Compound; Space group; Case; Theory; Remark; Computed band gap [eV]; experimental value
tetragonal CSe₂; P4₂/mnm; under 1 GPa; LDA; -; 1.91; -
Heusler AlCo₂Zr; -; -; HSE06; -; 0.00; -
monoclinic BrCsI; Cm; -; HSE06; -; 2.09; -
monoclinic Pb₂S₃Sn₂Te; Cm; -; LDA; doubtful: the gap is so narrow that the bands may be crossed or inverted; 0.04; -
zircon-type HfO₄Si; -; +0.75% [110] uniaxial strain; SCAN; -; 5.91; unstrained HfO4Si (amorphous): band gap 6.0 eV
cubic intermetallic MnGa₄; Im-3m; [110]–[001] shear strain: +3%; HISS; not the ground state; 0.00; unstrained MnGa4 (Im-3m): band gap 0 eV (a metal, no gap)
LaPtSbO6; P312; -; AM05; -; 2.31; -
tetragonal Br₂Cl₄SeTl₂; I4/mmm; -; DSH; -; 3.59; -
orthorhombic Hf₃Co₂Ni₂Si₅ (hafnium cobalt nickel silicide); Pmm2; -; r2SCAN; -; 0.00; -
trigonal BaNiO₂ (barium nickel oxide); P3₁21; 120° magnetically ordered state; HSE06; -; 2.72; -
monoclinic Hf₄S₃Se₅; Pm; Pm-type order, 54% pairs of dissimilar atoms; RS-DDH; -; 1.07; -
monoclinic intermetallic Sc₂Pd₃Au₄; C2/m; -; HSE06; -; 0.00; -
tetragonal intermetallic Ag₅Li₃; P4/mmm; (110)-plane biaxial strain: -0.5%; HSE06; -; 0.00; -
CsTmO2; R-3m; on the lattice of RbTmO2; AM05+U; -; 0.00; -
ferroelectric thiourea (CH₄N₂S); -; -; PBEsol+D3; -; 3.33; -
hexagonal intermetallic RhAl₃; P6₃/mmc; -; r2SCAN; -; 0.00; -
tetragonal LiNa₂SbSe₄; I-4; -; r2SCANh; -; 2.15; -
tetragonal intermetallic Ta₅Au₃; P4/mmm; -; PBEsol; -; 0.00; -
Sc4SnBiTe2; P2/m; -; PBEsol; -; 0.00; -
Pt4Pd4Ga; I4/mmm; on the lattice of Pt4Ni4Ga; AM05; -; 0.00; -
rhombohedral CsLaS₂ (cesium lanthanum sulfide); R-3m; (11-20)-plane biaxial strain: +0.8%; HSE06@PBE; -; 3.34; -
tetragonal AsMgOY; P4/nmm; -; DSH; -; 1.85; -
monoclinic C₁₀H₆Ga₂F₄N₄; C2/m; -1.5% [001] uniaxial strain; r2SCAN+rVV10; -; 4.11; -
monoclinic Mg₃WN₄ (magnesium tungsten nitride); C2/m; -; r2SCAN; -; 2.21; -
rhombohedral BaCoO₈S₂; R-3; -; HSE06; -; 5.03; -
chalcopyrite As₂SnZn; I-42d; (001)-plane biaxial strain: -0.75%; HSE06; -; 0.72; unstrained As2SnZn (I-42d): band gap 0.7 eV (polycrystal, thermal gap from Arrhenius slope of high-temperature conductivity)
monoclinic Cs₂Cu₂HfSe₄ (cesium copper hafnium selenide); P2; C222-type order, 100% pairs of dissimilar atoms; HSE12s; -; 2.84; -
monoclinic Br₂GeI; C2/m; under 3 GPa; GW (G0W0@r2SCAN); -; 3.98; -
monoclinic S₂SeTeZn₄; C2; -; HSE06; -; 2.50; -
monoclinic Ag₃RuF₇ (silver ruthenium fluoride); Cm; -; HSE06; -; 1.96; -
monoclinic Pt₃S₄ (platinum sulfide); C2/m; -; HSE06; -; 0.00; -
monoclinic LuMg₃N₃O₃Y₂; C2/m; -; HSE06; -; 2.16; -